DFT results

r²SCAN gives ordered Co$_{2}$Si$_{0.25}$Ge$_{0.75}$ (space group P$\bar{6}$m2) a spin polarisation near the Fermi level of -53.79 % and a max. atomic spin moment m$_{s}$ of 1.801 μB.

GGA-PBEsol predicts that O$_{6}$RuSr$_{2}$Ti (space group I4/m) (remark: doubtful) has a spin polarisation near the Fermi level of -49.87 %.

DFT-LDA gives Co$_{3}$FeMnPt$_{3}$ (space group Pmmm) a spin polarisation near the Fermi level of 18.40 % and a max. atomic spin moment m$_{s}$ of 2.713 μB.

GGA-PBEsol predicts that SrVO3 (space group Pm-3m) (on the lattice of SrMoO3) (remark: doubtful: the k-mesh, or the interpolation on it, may be too coarse) has a spin polarisation near the Fermi level of 17.75 % and a max. atomic spin moment m$_{s}$ of 0.354 μB.

GGA-PBEsol predicts that CPbSnTi (space group P3m1) (remark: doubtful) has a spin polarisation near the Fermi level of -9.51 %.

In the lab, unstrained Cr2Te3 (P-31c) shows an ordered moment of 2.1 μB (for Cr, neutron diffraction). GGA-PBEsol gives Cr$_{2}$Te$_{3}$ (space group P$\bar{3}$1c) (+2% biaxial strain in the (0001) plane) a spin polarisation near the Fermi level of 59.25 %, a max. atomic spin moment m$_{s}$ of 3.078 μB, an E$_{strained}$ − E$_{unstrained}$ of 5.248 meV per atom and a mean in-plane stress (negative in compression) of 1.751 GPa.

GGA-PBEsol gives Cs2IrCl3I3 (space group R3m) (remark: doubtful: the smearing may have much effect on the result) a spin polarisation near the Fermi level of -70.21 % and a max. atomic spin moment m$_{s}$ of 0.581 μB.

GGA-PBEsol gives NbO$_{6}$RuSr$_{2}$ (space group P4/mmm) (remark: doubtful) a spin polarisation near the Fermi level of -29.07 %.

GGA-PBE gives CeGa$_{2}$SbTi$_{2}$ (space group P4mm) (at 2 GPa) a spin polarisation near the Fermi level of 43.96 % and a max. atomic spin moment m$_{s}$ of 0.685 μB.

GGA-PBEsol gives Ba$_{2}$CuO$_{6}$Te (space group I4/mmm) (remark: doubtful) a spin polarisation near the Fermi level of -32.88 %.

DFT-LDA gives a 2D slab of Se$_{6}$VZr$_{2}$ a spin polarisation near the Fermi level of 71.42 % and a max. atomic spin moment m$_{s}$ of 0.989 μB.

GGA-PBEsol gives a 2D slab of Se$_{4}$SnV (remark: doubtful) a spin polarisation near the Fermi level of 17.10 %.

r²SCAN predicts that HfO$_{8}$TiV$_{2}$ (space group Cmm2) (+2% biaxial strain in the (010) plane, other dimensions held) has a spin polarisation near the Fermi level of 99.96 %, a max. atomic spin moment m$_{s}$ of 1.303 μB, an E$_{strained}$ − E$_{unstrained}$ of 26.68 meV per atom and a mean in-plane stress (negative in compression) of 11.39 GPa.

GGA-PBEsol gives Co$_{6}$CuNi (space group Pm) a spin polarisation near the Fermi level of -72.70 % and a max. atomic spin moment m$_{s}$ of 1.617 μB.

r²SCAN gives a sheet of Sn2WCrS8 (+4.5% biaxial strain in its plane) a spin polarisation near the Fermi level of 7.65 % and a max. atomic spin moment m$_{s}$ of 2.324 μB.

GGA-PBEsol gives La2MnAlO6 (space group P4/mmm) (at 8 GPa) (remark: doubtful) a spin polarisation near the Fermi level of -57.27 %.

GGA-PBE predicts that VGe3 (space group Pm-3n) (-0.75% uniaxial strain along [111]) (remark: doubtful) has a spin polarisation near the Fermi level of -36.80 %.

When CoTi (Pm-3m) is measured, the shear modulus is 54 GPa and the Young's modulus is 143 GPa. GGA-PBEsol predicts that CoTi (space group Pm$\bar{3}$m) (remark: doubtful) has a spin polarisation near the Fermi level of 16.33 %, a Voigt–Reuss–Hill shear modulus of 52.62 GPa, an aggregate Young's modulus Y (VRH) of 143.6 GPa, a Poisson's ratio (Hill) of 0.364, a polycrystalline longitudinal sound velocity of 5.936 km/s and a polycrystalline shear wave velocity of 2.741 km/s.

Measurements on Fe (γ (fcc)) find an ordered moment of 0.7 μB (for Fe, precipitates in fcc copper, 1.5-4.6 K, neutron diffraction). GGA-PBE predicts that Fe (space group Fd$\bar{3}$m) has a spin polarisation near the Fermi level of -31.12 % and a max. atomic spin moment m$_{s}$ of 2.931 μB.

GGA-PBE predicts that Heusler FeRu$_{2}$Si has a spin polarisation near the Fermi level of 51.85 %, an isotropically averaged Drude plasma energy of 4.361 eV and a (ρλ)_avg over directions of 10.50 10⁻¹⁶ Ω m².

optB88-vdW predicts that a 2D slab of Br$_{2}$Fe (on the lattice of CuBr2) has a spin polarisation near the Fermi level of -91.46 % and a max. atomic spin moment m$_{s}$ of 3.460 μB.

AM05 gives Co$_{3}$NiPt (space group P3m1) (on the lattice of PtNiAl3) a spin polarisation near the Fermi level of -81.86 % and a max. atomic spin moment m$_{s}$ of 1.915 μB.

GGA-PBEsol predicts that CsCl-type CuTi (started as P4/mmm) (remark: doubtful) has a spin polarisation near the Fermi level of -4.42 %.

GGA-PBEsol gives FeMnNiPt (space group P2/m) (remark: not the ground state; doubtful) a spin polarisation near the Fermi level of 6.85 %.

GGA-PBEsol gives BaO$_{6}$RuSrTi (space group P4$_{2}$/mmc) a spin polarisation near the Fermi level of -1.62 %.

optB86b-vdW gives a 2D slab of Br$_{2}$CrNiS$_{2}$ (remark: doubtful) a spin polarisation near the Fermi level of -40.41 %.

GGA-PBE predicts that Cu$_{5}$NiTi$_{4}$ (space group P4/mmm) has a spin polarisation near the Fermi level of 10.25 %.

Experiment gives unstrained AsCrNi (P-62m) an ordered moment of 1.25 μB (powder, for Cr, neutron diffraction). GGA-PBE predicts that AsCrNi (space group P$\bar{6}$2m) (-2.4% biaxial strain in the (0001) plane) has a spin polarisation near the Fermi level of 49.32 %, a max. atomic spin moment m$_{s}$ of 2.679 μB and a mean in-plane stress (negative in compression) of -4.928 GPa.

GGA-PBEsol predicts that La$_{2}$MoN$_{2}$O$_{2}$ (space group P$\bar{6}$m2) (at 10 GPa) (remark: doubtful) has a spin polarisation near the Fermi level of -15.87 %.

GGA-PBE gives Al$_{4}$CoFe$_{2}$Rh (space group P4/mmm) a spin polarisation near the Fermi level of -64.30 % and a max. atomic spin moment m$_{s}$ of 0.708 μB.

GGA-PBEsol gives HfN$_{2}$V (space group P4/mmm) (remark: doubtful) a spin polarisation near the Fermi level of 25.81 % and a max. atomic spin moment m$_{s}$ of 0.536 μB.

GGA-PBEsol predicts that Co$_{2}$Fe$_{3}$ (space group Fmmm) has a spin polarisation near the Fermi level of -36.10 % and a max. atomic spin moment m$_{s}$ of 2.395 μB.